According to DFT-r2SCAN, Mg3CdZnSeTe4 (Cm) has a static dielectric constant of 8.7.
According to PET-OMAD-S+D3(BJ) (machine-learned potential), carbon dioxide (Pbcn) has a volume of 15.0 Å³ per atom. In experiments on CO2 (Pa-3), the volume is 14.82 Å³/atom (150 K, diffraction).